{"formula": "Sc-Co-In compound Sc2CoIn8", "sg": "P4/mmm, tetragonal", "xc": "r²SCAN", "cell volume per atom [Å^3/atom]": 21.6}
{"formula": "nickeline (NiAs)", "sg": "P63/mmc, hexagonal", "case": "+1.5% biaxial strain in the (0001) plane", "xc": "CHGNet 0.3.0 (machine-learned potential)", "cell volume per atom [Å^3/atom]": 14.5, "measured": "unstrained NiAs (P63/mmc): volume = 14.07 Å³/atom (diffraction)"}
{"formula": "rhenium platinum oxide RePt3O6", "sg": "Cmmm, orthorhombic", "xc": "PBEsol", "cell volume per atom [Å^3/atom]": 11.2}
{"formula": "Rh3ReAs4", "sg": "Pm", "case": "+1% biaxial strain in the (001) plane", "xc": "HSE06", "cell volume per atom [Å^3/atom]": 15.5}
{"formula": "Fe-Co-Pt-Ni compound FeCoPt2Ni4", "sg": "P-4m2, tetragonal", "xc": "r²SCAN", "cell volume per atom [Å^3/atom]": 12.1}
{"formula": "tungsten molybdenum nitride WMoN2", "sg": "P-6m2, hexagonal", "xc": "r2SCAN+D3(BJ)", "cell volume per atom [Å^3/atom]": 10.1}
{"formula": "Ga2O3", "sg": "Pbca", "xc": "PET-OMat-S (machine-learned potential)", "cell volume per atom [Å^3/atom]": 10.0, "measured": "Ga2O3 (C2/m): volume = 10.44 Å³/atom (273 K, diffraction)"}
{"formula": "CdGeS2", "sg": "P4/mmm, tetragonal", "xc": "LAK", "cell volume per atom [Å^3/atom]": 21.2}
{"formula": "ScGe3O6H3", "sg": "R3m, rhombohedral", "xc": "MACE-MPA-0 (machine-learned potential)", "cell volume per atom [Å^3/atom]": 14.1}
{"formula": "Mg2Si", "sg": "Fm-3m", "case": "+1.6% uniaxial strain along [111]", "xc": "PBEsol", "cell volume per atom [Å^3/atom]": 21.3, "measured": "unstrained Mg2Si (Fm-3m): volume = 21.34 Å³/atom (diffraction)"}
{"formula": "HfS2", "sg": "P-6m2", "xc": "PET-OMAD-S+D3(BJ) (machine-learned potential)", "cell volume per atom [Å^3/atom]": 20.6}
{"formula": "Ta-Au compound Ta4Au", "sg": "I4/m, tetragonal", "xc": "HISS", "cell volume per atom [Å^3/atom]": 17.8}
{"formula": "zirconium tantalum niobium nitride Zr2Ta3NbN2", "sg": "P4mm, tetragonal", "case": "-0.8% biaxial strain in the (001) plane", "xc": "r²SCAN", "cell volume per atom [Å^3/atom]": 15.3}
{"formula": "N", "sg": "C2/c, monoclinic", "case": "at 6 GPa", "xc": "rev-vdW-DF2", "cell volume per atom [Å^3/atom]": 13.3}
{"formula": "Rb3TaSeTe3", "sg": "R3m, rhombohedral", "xc": "HSE06", "cell volume per atom [Å^3/atom]": 42.9}
{"formula": "SrAl2SnO6", "sg": "R32", "xc": "LDA", "cell volume per atom [Å^3/atom]": 10.1}
{"formula": "iridium germanide IrGe", "sg": "Pnma, orthorhombic", "case": "at 12 GPa", "xc": "r²SCAN", "cell volume per atom [Å^3/atom]": 14.8, "measured": "IrGe (Pnma) at ambient pressure: volume = 15.37 Å³/atom (diffraction)"}
{"formula": "Ag-Cu-Pt compound Ag2Cu4Pt", "sg": "Imm2, orthorhombic", "case": "+3.6% uniaxial strain along [100]", "xc": "EAM (force field)", "remark": "doubtful: it relaxed to a cell whose proportions differ from the given one's by over 8%", "cell volume per atom [Å^3/atom]": 14.0}
{"formula": "BaTa2Se2S4", "sg": "Cm, monoclinic", "case": "at 1 GPa", "xc": "r²SCAN", "cell volume per atom [Å^3/atom]": 27.4}
{"formula": "rubidium potassium copper antimonide RbK2Cu3Sb2", "sg": "R-3m, rhombohedral", "xc": "r²SCAN", "cell volume per atom [Å^3/atom]": 28.9}
{"formula": "Pt2CoPdNi4Si4", "sg": "Pmm2, orthorhombic", "xc": "PBEsol", "cell volume per atom [Å^3/atom]": 12.1}
{"formula": "Ag-Au-Al compound Ag2AuAl", "sg": "P4/mmm, tetragonal", "xc": "MACE-MPA-0 (machine-learned potential)", "cell volume per atom [Å^3/atom]": 17.2}
{"formula": "magnesium iridium zinc oxide MgIrZn2O6", "sg": "R3, rhombohedral", "xc": "r²SCAN", "cell volume per atom [Å^3/atom]": 10.5}
{"formula": "Ta-Ti-W-Ir compound Ta3Ti3WIr5", "sg": "Cmm2, orthorhombic", "case": "at 10 GPa", "xc": "PET-OMat-S (machine-learned potential)", "cell volume per atom [Å^3/atom]": 15.2}
{"formula": "YBO2Se", "sg": "Cmc21", "case": "-1.2% uniaxial strain along [010]", "xc": "SG4", "cell volume per atom [Å^3/atom]": 19.0}
{"formula": "Ti-Pt compound TiPt7", "sg": "I4/mmm, tetragonal", "case": "-0.5% biaxial strain in the (001) plane", "xc": "EAM (force field)", "cell volume per atom [Å^3/atom]": 15.2}
{"formula": "LaFCl2", "sg": "R3m, rhombohedral", "case": "+1.5% uniaxial strain along [1-100]", "xc": "PET-MAD-S 1.6+D3(BJ) (machine-learned potential)", "cell volume per atom [Å^3/atom]": 23.3}
{"formula": "C2H6Cl5TaSe", "sg": "Cmc21, orthorhombic", "xc": "r2SCAN+D3(BJ)", "cell volume per atom [Å^3/atom]": 17.2}
{"formula": "SC16 GaAs", "case": "-3% uniaxial strain along [111]", "xc": "GFN1-xTB (tight binding)", "cell volume per atom [Å^3/atom]": 21.8, "measured": "unstrained GaAs (F-43m): volume = 22.59 Å³/atom (diffraction)"}
{"formula": "niobium cobalt iridium silicide Nb2CoIrSi2", "sg": "P-4m2, tetragonal", "xc": "SevenNet-0 (machine-learned potential)", "cell volume per atom [Å^3/atom]": 16.4}
{"formula": "cadmium zinc telluride CdZn7Te8", "sg": "R3m, rhombohedral", "xc": "MACE-MPA-0 (machine-learned potential)", "cell volume per atom [Å^3/atom]": 30.7}
{"formula": "lead zirconium oxide PbZrO3", "sg": "P21/m, monoclinic", "xc": "PBEsol", "cell volume per atom [Å^3/atom]": 13.7, "measured": "PbZrO3 (Pbam): volume = 14.25 Å³/atom (300 K, diffraction)"}